When hexagonal TbInAs in P-6m2, no. 187 is calculated with DFT-PBEsol, the total magnetic moment per atom is 1.9 μB per atom.
When trigonal VSnS3Se in P3m1, no. 156 ([11-20]–[1-100] shear strain: +3.6%) is calculated with DFT (LDA), the total magnetic moment per atom is 0.2 μB per atom.
When tetragonal CoFe3 in P4/mmm, no. 123 ((001)-plane biaxial strain: -0.75%) is calculated with DFT-PBE, the total magnetic moment per atom is 2.3 μB per atom. When unstrained Fe0.75Co0.25 (alloy, Im-3m) is measured, the saturation moment per atom is 2.45 μB (magnetization).
We ran DFT-PBEsol on rhombohedral LiFe6Ge4 in R-3m, no. 166 ((0001)-plane biaxial strain: +0.75%) and found that its total magnetic moment per atom is 0.9 μB per atom.